Simulation summary

| Formula | Space group | System | measured | Method | Remark | Result |
|---|---|---|---|---|---|---|
| C₈H₁₈N₂O₄ | C2/m | at 4.5 gigapascals | C8H18N2O4 (C2/m) at ambient pressure: volume 8.38 Å³/atom (298 K, diffraction) | PET-OMat-S+D3(BJ) (machine-learned potential) | - | volume 6.8 Å³ per atom |
| Ba₂Zn₂PSbO | Cm | - | - | DFT-r2SCAN | - | electron effective mass 0.27 electron masses |
| CsKGe2P2 | P3m1 | - | - | DFT-PBEsol | - | volume 26.4 Å³ per atom |
| Nb-Mo compound NbMo₈ | I4/mmm | - | - | DFT-r2SCAN | - | density of states within about 0.2 eV of the Fermi level 0.527 states/eV per atom |
| Hf5Ta | P-62m | - | - | LDA (VWN) | - | calculated band gap 0.00 eV |
| strontium calcium lead telluride (SrCaPb₂Te₄) | Imma | Imma ordered phase, 62% dissimilar pairs | - | PET-OMat-S (machine-learned potential) | - | transverse speed of sound in a polycrystal 1.821 km/s; elastic Debye temperature 183.3 K |
| SnMn4Se2Te3 | I-4m2 | - | - | DFT-PBEsol | - | formation energy 0.00 eV per atom |
| rhombohedral LaFeO₃ | - | uniaxially strained by +2% along [11-20], zero transverse strain | unstrained LaFeO3 (orthorhombic perovskite, Pnma): ordered moment 4.6 μB (for Fe) | DFT-PBEsol | - | largest spin moment on one atom 2.506 μB |
| Sc-Pt-Al-Sn compound Sc₂PtAl₄Sn₂ | I4/mmm | - | - | DFT-r2SCAN | - | formation energy -0.66 eV per atom |
| Ru-Cu-Al compound RuCu₂Al₃ | P-3m1 | - | - | BEEF-vdW | - | density of states within about 0.2 eV of the Fermi level 0.321 states/eV per atom; shear modulus (Hill average) 61.62 GPa; Young's modulus (Hill average) 161.6 GPa; elastic constant C11 262.3 GPa; elastic constant C12 100.5 GPa; elastic constant C13 72.44 GPa |
| Sn₆SiGe₃ | Imm2 | - | - | DFT-r2SCAN | - | lattice constant a 4.358 Å; lattice constant b 4.383 Å; lattice constant c 31.14 Å; density 5.351 g/cm³; mean distance to the nearest neighbour 2.636 Å; shortest distance from Si to its first shell of neighbours 2.526 Å |
| AgCuCdSiS₄ | I-4 | - | - | DFT-HSE06 | - | calculated band gap 2.18 eV |
| Co-Ag-Al compound CoAg₂Al₂ | R3m | spin-paired calculation | - | DFT-PBEsol | - | density of states within about 0.4 eV of the Fermi level 0.667 states/eV per atom; energy relative to the ferromagnetic start 45.69 meV per Co atom |
| tantalum niobium nitride (Ta₂NbN₃) | P-6 | (0001) biaxial strain, ε = -0.75% | - | PET-OMat-S (machine-learned potential) | - | energy relative to the unstrained cell 2.691 meV/atom; mean in-plane stress, positive in tension -4.944 GPa |
| cubic KMnCl₃ | - | (111) biaxial strain, ε = -3% | - | r2SCAN+rVV10 | doubtful | hole mass (harmonic mean over directions) 1.093 m_e |
| W-Cr-Pt compound WCrPt₆ | Pmm2 | - | - | PET-OMat-S (machine-learned potential) | - | elastic Debye temperature 275.4 K |
| titanium tin tantalum selenide (TiSnTaSe₆) | P3m1 | - | - | r2SCAN+D3(BJ) | - | volume 23.4 Å³ per atom |
| HgInPS | R3m | on the lattice of HgInPSe | - | DFT-PBEsol | - | elastic constant C44 21.70 GPa; Poisson's ratio (Hill average) 0.274; longitudinal speed of sound in a polycrystal 3.683 km/s; transverse speed of sound in a polycrystal 2.056 km/s; elastic Debye temperature 227.2 K |
| Zr2NiS4 | Cm | -3% uniaxial strain along [010] | - | DFT-PBEsol | - | energy relative to the unstrained cell 8.294 meV/atom; uniaxial stress, positive in tension -4.763 GPa |
| Sr-In compound Sr₂In | P-62m | - | - | DFT-PBEsol | doubtful | density of states within about 0.2 eV of the Fermi level 0.920 states/eV per atom |
| Hf4AuCuC2 | P-6m2 | - | - | MACE-MPA-0 (machine-learned potential) | without LO-TO splitting | highest zone-center phonon 397 cm⁻¹ |
| SrAu₂GeS₄ | I222 | - | - | DFT-r2SCAN | - | median energy of the optical transitions 5.699 eV |
| μ-Nb₆Fe₇ | - | - | - | DFT-HSE06 | - | calculated band gap 0.00 eV |
| Cu₂GeSn₃O₆ | Cm | - | - | PBEsol+U | - | calculated band gap 0.42 eV |